DFT results

[r²SCAN+rVV10] YZrIrO6 in Pca21: mean atomic volume = 12 Å^3/atom
[GGA-PBEsol] Fe2Ti in Fd-3m, no. 227: mean atomic volume = 12 Å^3/atom [expt.: Fe2Ti (P63/mmc): volume 12.89 Å³/atom (diffraction)]
[r²SCAN+rVV10] Sr2RhGa in R3m: mean atomic volume = 32 Å^3/atom
[r²SCAN] N5Ta2V in P21/c, no. 14: mean atomic volume = 12 Å^3/atom
[r²SCAN+rVV10] P2Se3 in P21/c, no. 14: mean atomic volume = 25 Å^3/atom
[r²SCAN] Nb2O4Si in Fd-3m, no. 227: mean atomic volume = 11 Å^3/atom
[r²SCAN] ScSi3 in I4/mmm, no. 139: mean atomic volume = 16 Å^3/atom
[r²SCAN] Ga2GeMgO6 in Imma, no. 74: mean atomic volume = 10 Å^3/atom
[r²SCAN] Ba3P4Y2 in P-1, no. 2: mean atomic volume = 33 Å^3/atom
[r²SCAN+rVV10] Ti3Te7 in C2/m: mean atomic volume = 29 Å^3/atom
[r²SCAN+rVV10] Bi4In3LiZn in P3m1, no. 156: mean atomic volume = 32 Å^3/atom
[r²SCAN] PdSi6 in Pmm2, no. 25: mean atomic volume = 19 Å^3/atom
[GGA-PBEsol] CoV2N3 in R-3m: mean atomic volume = 8 Å^3/atom
[r²SCAN] Cr3Ge4Ni in R3, no. 146: mean atomic volume = 14 Å^3/atom
[r²SCAN] Cu3O5Zn2 in P-4m2, no. 115: mean atomic volume = 11 Å^3/atom
[r²SCAN] CCuSr in P21/c, no. 14: mean atomic volume = 20 Å^3/atom
[r²SCAN] CoSi2Y4 in C2/m, no. 12: mean atomic volume = 24 Å^3/atom
[HSEsol] spinel-type BeN4P2: mean atomic volume = 7 Å^3/atom
[r²SCAN] CuInO in I4/mmm, no. 139: mean atomic volume = 16 Å^3/atom
[r²SCAN] Pt2WO5 in Pm: mean atomic volume = 14 Å^3/atom
[r²SCAN+rVV10] GeMgP4Sc2 in P2/m, no. 10: mean atomic volume = 20 Å^3/atom
[r²SCAN+U+rVV10] Co2ClF3 in P-1: mean atomic volume = 14 Å^3/atom
[r²SCAN+rVV10] InIrS3 in C2/m, no. 12, ISPIN = 1: mean atomic volume = 20 Å^3/atom
[r²SCAN] RuCu in P2/m: mean atomic volume = 13 Å^3/atom